Crystal, Space group, System, Functional, Remark, Calculated E_g (direct) [eV], lab value
orthorhombic MoS₄W, Pmma, under 4 GPa pressure, GW (G₀W₀@PBE), -, 1.663, "Mo0.5W0.5S2 (alloy, P63/mmc) at ambient pressure: smallest direct gap 1.86 eV (300 K, A exciton transition energy, exciton binding not added)"
orthorhombic Ca₂HfO₆Sn, Pmm2, -, HSE06@PBE, -, 4.980, -
trigonal AlGe₂SbTe₅, P3m1, -, HSEsol, -, 0.703, -
hexagonal AlN, P6̄m2, -, GGA-PBEsol, doubtful: the gap is so narrow that the bands may be crossed or inverted, 1.538, "AlN (F-43m): smallest direct gap 5.93 eV (film, spectroscopic ellipsometry)"
monoclinic Al₄N₆ScY, Cm, -, GGA-PBEsol, -, 2.711, -
chalcopyrite AgAlSe₂, -, -3% biaxial strain parallel to (110), HSE06@PBE, -, 2.192, unstrained AgAlSe2 (I-42d): band gap 2.55 eV
orthorhombic MgO₂Zn, Pmmn, "ε_[001] = +3.6%, uniaxial", GGA-PBE, -, 1.899, "MgO2Zn (alloy, P63mc): band gap 4.5 eV (film)"
MgCd2S3, Imm2, on the lattice of MgCd2Se3, GGA-PBEsol, -, 1.305, -
trigonal SSeZn₂, P3m1, -, HSE06@PBE, -, 2.584, -
Te₂W, -, nanosheet, GGA-PBE, -, 1.024, -
cubic AlLaO₃, Pm3̄m, "ε_[110] = -1.5%, uniaxial", PBE0@PBE, -, 5.878, "unstrained AlLaO3 (perovskite, R-3c): band gap 5.6 eV"
tetragonal AsBaCa₂P, P4mm, +0.8% biaxial strain parallel to (100), GGA-PBE, -, 1.768, -